Calculated properties

Ir1 Ni1 Si1 (P4/nmm) by PET-OMat-S (machine-learned potential) -> elastic constant C44 86.65 GPa, Poisson's ratio (Hill average) 0.348, longitudinal speed of sound in a polycrystal 5.092 km/s, transverse speed of sound in a polycrystal 2.456 km/s, elastic Debye temperature 353.3 K
ordered CdS$_{0.25}$Te$_{0.75}$ (R3m) by MACE-MPA-0 (machine-learned potential) -> elastic constant C44 10.05 GPa, Poisson's ratio (Hill average) 0.345, longitudinal speed of sound in a polycrystal 3.150 km/s, transverse speed of sound in a polycrystal 1.531 km/s, elastic Debye temperature 158.0 K
ordered Ga$_{0.2}$In$_{0.6}$Al$_{0.2}$N (R3m) by GGA-PBEsol -> elastic constant C44 52.54 GPa, Poisson's ratio (Hill average) 0.314, Vickers hardness (empirical estimate) 9.745 GPa, longitudinal speed of sound in a polycrystal 6.185 km/s, transverse speed of sound in a polycrystal 3.218 km/s, elastic Debye temperature 448.9 K
Pu1 Zn2 (Fd$\bar{3}$m) by LDA -> elastic constant C44 22.62 GPa, largest spin moment on one atom 4.864 μB, Poisson's ratio (Hill average) 0.337, longitudinal speed of sound in a polycrystal 3.337 km/s, transverse speed of sound in a polycrystal 1.654 km/s, elastic Debye temperature 215.0 K
Mg1 O6 Sr2 U1 (Fm$\bar{3}$m) by r²SCAN -> elastic constant C44 59.94 GPa, Poisson's ratio (Hill average) 0.286, longitudinal speed of sound in a polycrystal 5.658 km/s, transverse speed of sound in a polycrystal 3.095 km/s, elastic Debye temperature 427.5 K
CrW3C2N2 (P-6m2) by MACE-MPA-0 (machine-learned potential) -> elastic constant C44 168.3 GPa, Poisson's ratio (Hill average) 0.317, longitudinal speed of sound in a polycrystal 6.912 km/s, transverse speed of sound in a polycrystal 3.575 km/s, elastic Debye temperature 555.6 K
In2GaAlAs4 (P3m1) by PET-OMAD-S (machine-learned potential) -> elastic constant C44 24.67 GPa, Poisson's ratio (Hill average) 0.289, Vickers hardness (empirical estimate) 4.372 GPa, longitudinal speed of sound in a polycrystal 4.375 km/s, transverse speed of sound in a polycrystal 2.384 km/s, elastic Debye temperature 268.9 K
In1 Rh3 Zn2 (P4/mmm) by SevenNet-0 (machine-learned potential) -> elastic constant C44 72.25 GPa, Poisson's ratio (Hill average) 0.380, longitudinal speed of sound in a polycrystal 4.717 km/s, transverse speed of sound in a polycrystal 2.074 km/s, elastic Debye temperature 282.9 K
Ca1 O6 W1 Zr1 (P312) by PET-OMat-S (machine-learned potential) -> elastic constant C44 37.08 GPa, Poisson's ratio (Hill average) 0.294, longitudinal speed of sound in a polycrystal 5.423 km/s, transverse speed of sound in a polycrystal 2.928 km/s, elastic Debye temperature 403.8 K
Pt1 Rh1 W6 (P4/mmm) by MACE-MPA-0 (machine-learned potential) -> elastic constant C44 92.38 GPa, Poisson's ratio (Hill average) 0.384, longitudinal speed of sound in a polycrystal 4.500 km/s, transverse speed of sound in a polycrystal 1.950 km/s, elastic Debye temperature 262.4 K
Pb3 Pd1 Sr1 (I4mm) by r²SCAN -> elastic constant C44 4.60 GPa, Poisson's ratio (Hill average) 0.453
Sr4 Te3 (R$\bar{3}$m) by MACE-MPA-0+D3(BJ) (machine-learned potential) -> elastic constant C44 13.84 GPa, Poisson's ratio (Hill average) 0.277, longitudinal speed of sound in a polycrystal 3.125 km/s, transverse speed of sound in a polycrystal 1.736 km/s, elastic Debye temperature 168.1 K
Ag8 Co1 (I4/mmm) by SevenNet-l3i5 (machine-learned potential) (remark: not the ground state) -> elastic constant C44 44.44 GPa, Poisson's ratio (Hill average) 0.376, longitudinal speed of sound in a polycrystal 3.900 km/s, transverse speed of sound in a polycrystal 1.736 km/s, elastic Debye temperature 225.3 K
Ag1 In1 Sn1 (F$\bar{4}$3m), at the lattice parameters of CuInSn by GGA-PBEsol -> elastic constant C44 17.76 GPa, Poisson's ratio (Hill average) 0.434, longitudinal speed of sound in a polycrystal 4.061 km/s, transverse speed of sound in a polycrystal 1.388 km/s, elastic Debye temperature 170.3 K
Mg1 Mn2 Rh3 (P4/mmm) by PET-OMat-S (machine-learned potential) -> elastic constant C44 85.68 GPa, Poisson's ratio (Hill average) 0.291, longitudinal speed of sound in a polycrystal 5.224 km/s, transverse speed of sound in a polycrystal 2.837 km/s, elastic Debye temperature 388.5 K
Ag1 La1 O2 (R$\bar{3}$m) by SevenNet-0 (machine-learned potential) -> elastic constant C44 10.30 GPa, Poisson's ratio (Hill average) 0.380
Hg5ZnSe5Te (P3) by Stillinger-Weber (force field) -> elastic constant C44 17.67 GPa, Poisson's ratio (Hill average) 0.335, longitudinal speed of sound in a polycrystal 3.164 km/s, transverse speed of sound in a polycrystal 1.575 km/s, elastic Debye temperature 173.2 K
Al6 Ca1 Sc1 (P4/mmm) by PET-OMat-S (machine-learned potential) -> elastic constant C44 50.59 GPa, Poisson's ratio (Hill average) 0.199, longitudinal speed of sound in a polycrystal 6.966 km/s, transverse speed of sound in a polycrystal 4.270 km/s, elastic Debye temperature 530.3 K
Br1 P1 Pb1 Sr1 (R3m), at the lattice parameters of BaSrPBr by PET-OMat-S (machine-learned potential) -> elastic constant C44 4.94 GPa, Poisson's ratio (Hill average) 0.172, longitudinal speed of sound in a polycrystal 1.987 km/s, transverse speed of sound in a polycrystal 1.251 km/s, elastic Debye temperature 124.9 K
AgLi2LaBi2 (P-3m1) by optB86b-vdW -> elastic constant C44 15.49 GPa, Poisson's ratio (Hill average) 0.352, longitudinal speed of sound in a polycrystal 2.900 km/s, transverse speed of sound in a polycrystal 1.385 km/s, elastic Debye temperature 160.8 K
Cr2 V5 Zr1 (I4/mmm) by GGA-PBEsol -> elastic constant C44 3.02 GPa
Ca1 Mg1 Sb2 (I4/mmm) by r²SCAN -> elastic constant C44 21.58 GPa, Poisson's ratio (Hill average) 0.219, longitudinal speed of sound in a polycrystal 4.085 km/s, transverse speed of sound in a polycrystal 2.450 km/s, elastic Debye temperature 266.1 K
Ru3 Ti5 (Im$\bar{3}$m) by HSE12s -> elastic constant C44 86.90 GPa, largest spin moment on one atom 1.482 μB, Poisson's ratio (Hill average) 0.283, longitudinal speed of sound in a polycrystal 6.756 km/s, transverse speed of sound in a polycrystal 3.716 km/s, elastic Debye temperature 502.3 K
Cr2 Fe5 Ni1 (I4/mmm) by PET-OMat-S (machine-learned potential) -> elastic constant C44 142.9 GPa, Poisson's ratio (Hill average) 0.173, longitudinal speed of sound in a polycrystal 5.281 km/s, transverse speed of sound in a polycrystal 3.321 km/s, elastic Debye temperature 487.4 K
cubic perovskite CsPbBr$_{3}$ by r²SCAN -> elastic constant C44 4.86 GPa, Poisson's ratio (Hill average) 0.309, longitudinal speed of sound in a polycrystal 2.696 km/s, transverse speed of sound in a polycrystal 1.417 km/s, elastic Debye temperature 136.0 K [measured: C44 = 2.45 GPa (at 420 K, by inelastic neutron scattering, on a single crystal)]
Cu3 Ni3 Pt1 (R3m) by SevenNet-l3i5 (machine-learned potential) -> elastic constant C44 47.85 GPa, Poisson's ratio (Hill average) 0.351, longitudinal speed of sound in a polycrystal 4.777 km/s, transverse speed of sound in a polycrystal 2.291 km/s, elastic Debye temperature 333.4 K
Rh1 Ta1 (P4/mmm) by PET-OMat-S (machine-learned potential) -> elastic constant C44 99.83 GPa, Poisson's ratio (Hill average) 0.365, longitudinal speed of sound in a polycrystal 4.620 km/s, transverse speed of sound in a polycrystal 2.131 km/s, elastic Debye temperature 284.1 K
As1 I1 Sr2 (R$\bar{3}$m) by PET-OMat-S (machine-learned potential) -> elastic constant C44 13.79 GPa, Poisson's ratio (Hill average) 0.244, longitudinal speed of sound in a polycrystal 3.282 km/s, transverse speed of sound in a polycrystal 1.908 km/s, elastic Debye temperature 189.5 K
C1 Cr1 Fe2 Sn1 (P4/mmm) by PET-OMat-S (machine-learned potential) -> elastic constant C44 75.71 GPa, Poisson's ratio (Hill average) 0.223
ordered CaAl$_{0.5}$Ga$_{0.5}$SnH (P3m1) by MACE-MPA-0 (machine-learned potential) -> elastic constant C44 29.34 GPa, Poisson's ratio (Hill average) 0.254, longitudinal speed of sound in a polycrystal 4.250 km/s, transverse speed of sound in a polycrystal 2.442 km/s, elastic Debye temperature 295.5 K
As1 C1 Cr4 Mg2 (P$\bar{3}$m1) by r²SCAN (remark: doubtful) -> elastic constant C44 21.99 GPa, Poisson's ratio (Hill average) 0.341, longitudinal speed of sound in a polycrystal 5.019 km/s, transverse speed of sound in a polycrystal 2.467 km/s, elastic Debye temperature 331.0 K
Ag1 Mn3 Ti8 (P4/mmm) by PET-OMat-S (machine-learned potential) -> elastic constant C44 22.64 GPa, Poisson's ratio (Hill average) 0.369, longitudinal speed of sound in a polycrystal 5.437 km/s, transverse speed of sound in a polycrystal 2.479 km/s, elastic Debye temperature 335.1 K